{"compound": "MgPt₉Zr₂", "space_group": "P4/mmm", "system": "biaxially strained by -1% in the (110) plane", "method": "hybrid DFT (HSE06)", "DOS near EF (about ±0.4 eV) [states/eV per atom]": 0.413, "ΔE vs. the undeformed cell [meV per atom]": 4.012, "⟨σ∥⟩ (tension positive) [GPa]": -4.075}
{"compound": "AuNi₂Te₆", "space_group": "P3̄1m", "method": "DFT (PBEsol)", "DOS near EF (about ±0.2 eV) [states/eV per atom]": 0.529, "polycrystalline shear modulus in the Voigt-Reuss-Hill approximation [GPa]": 31.11, "polycrystalline Young's modulus (Hill) [GPa]": 80.83, "elastic stiffness constant C11 [GPa]": 131.6, "elastic stiffness constant C12 [GPa]": 51.16, "elastic stiffness constant C13 [GPa]": 44.85}
{"compound": "Co₃Ni₂", "space_group": "P4/mmm", "method": "PBEsol+SOC", "DOS near EF (about ±0.2 eV) [states/eV per atom]": 1.139, "largest on-site spin moment [μ_B]": 1.700, "maximum absolute site-resolved orbital moment m_orb [μ_B]": 0.087}
{"compound": "PbS", "space_group": "I4/mmm", "method": "rev-vdW-DF2", "D_calc [g/cm^3]": 6.939, "average nearest-neighbor distance [Å]": 2.693, "unit cell dimension a [Å]": 4.203, "lattice parameter c [Å]": 12.96, "average distance from the Pb site to its 3 nearest neighbors [Å]": 2.881, "experiment": "PbS (cubic, Fm-3m): density = 7.5 g/cm³"}
{"compound": "Ca₃Pt₄Y", "space_group": "I4/mmm", "system": "uniaxial [001] strain of -1.5%", "method": "PET-OMAD-S (machine-learned potential)", "atomic volume [Å³ per atom]": 20}
{"compound": "In2Al3P5", "space_group": "R3m", "system": "+1% biaxial strain in the (0001) plane", "method": "TPSS", "conduction-band effective mass [m_e]": 0.36}
{"compound": "CaLa3Pd2Si2", "space_group": "P1", "method": "DFT (r2SCAN)", "atomic volume [Å³ per atom]": 26}
{"compound": "IO₆ScSn", "space_group": "P312", "method": "MACE-MPA-0 (machine-learned potential)", "remark": "without LO-TO splitting", "highest-frequency Γ mode without LO–TO splitting [cm-1]": 602}
{"compound": "MnP-type PdSi", "space_group": "Pnma", "system": "+2.25% uniaxial strain along [010]", "method": "mTASK", "DOS near EF (about ±0.2 eV) [states/eV per atom]": 0.197}
{"compound": "AlPt₂Sc₂", "space_group": "Immm", "method": "hybrid DFT (HSE06)", "DOS near EF (about ±0.2 eV) [states/eV per atom]": 0.382}
{"compound": "WMo2O8", "space_group": "P-3m1", "system": "+1% biaxial strain in the (001) plane", "method": "PBEsol+DMFT", "largest persistent d-electron local moment in the paramagnet [μ_B]": 0.112, "max. d-shell μ_inst [μ_B]": 1.593, "quasiparticle mass enhancement 1/Z": 1.072}
{"compound": "Ta3ReS8", "space_group": "P-6m2", "system": "+4.5% biaxial strain in the (0001) plane, other dimensions held", "method": "LAK", "theoretical electronic band gap [eV]": 0.0}
{"compound": "AgS₂Te", "space_group": "Pmn2₁", "system": "biaxially strained by +2% in the (010) plane", "method": "DFT (PBEsol)", "ΔE vs. the undeformed cell [meV per atom]": 2.982, "⟨σ∥⟩ (tension positive) [GPa]": 0.999}
{"compound": "LuCrO4", "space_group": "I41/amd", "system": "spins ferromagnetic", "method": "optPBE-vdW", "DOS near EF (about ±0.4 eV) [states/eV per atom]": 0.406, "spin polarization near the Fermi level [%]": 94.75, "largest on-site spin moment [μ_B]": 0.914}
{"compound": "Ca₂Ni₂O₅", "space_group": "P4/mmm", "method": "DFT (LDA)", "DOS near EF (about ±0.2 eV) [states/eV per atom]": 0.776}
{"compound": "C₇H₃ClN₂O₂", "space_group": "P1̄", "method": "HSE06+D3", "atomic volume [Å³ per atom]": 13, "experiment": "volume = 12.91 Å³/atom (294 K, diffraction)"}
{"compound": "AlGa₂N₃Ti₆", "space_group": "C2/m", "method": "hybrid DFT (HSE06)", "formation energy from the elements [eV per atom]": -1.2}
{"compound": "arsenopyrite-type IrN₂", "method": "HSE12", "theoretical electronic band gap [eV]": 1.3}
{"compound": "AlAs₂Ti₅Zr", "space_group": "Amm2", "method": "DFT (r2SCAN)", "formation energy from the elements [eV per atom]": -0.7}
{"compound": "HfSe₆Ti₂", "space_group": "C2/m", "system": "biaxially strained by -2.4% in the (001) plane", "method": "DFT (r2SCAN)", "atomic volume [Å³ per atom]": 24}
{"compound": "Al₂BaO₆Zr", "space_group": "R32", "system": "lattice parameters set to BaAl₂TiO₆ values", "method": "hybrid DFT (HSE06)", "theoretical electronic band gap [eV]": 4.5}
{"compound": "Al₅AsIn₂P₆", "space_group": "R3m", "method": "TASK", "photon energy at which the absorption coefficient reaches 10 μm⁻¹ [eV]": 3.832, "optical reflectance for 589 nm light [%]": 22.11, "589 nm refractive index": 2.775, "extinction coefficient k at 589 nm": 0.000, "193 nm refractive index": 2.317, "extinction coefficient k at 193 nm": 2.677}
{"compound": "cubic GeMg₂", "system": "uniaxial [001] strain of +1%", "method": "MN12-SX", "photon energy at which the absorption coefficient reaches 10 μm⁻¹ [eV]": 1.719, "optical reflectance for 589 nm light [%]": 52.15, "589 nm refractive index": 5.813, "extinction coefficient k at 589 nm": 1.474, "193 nm refractive index": 0.463, "extinction coefficient k at 193 nm": 1.971, "experiment": "unstrained GeMg2 (Fm-3m): refractive index = 3.9 (at 550 nm, approximate value)"}
{"compound": "Sr3Tl", "space_group": "P4/mmm", "method": "TM", "remark": "doubtful", "DOS near EF (about ±0.2 eV) [states/eV per atom]": 1.002}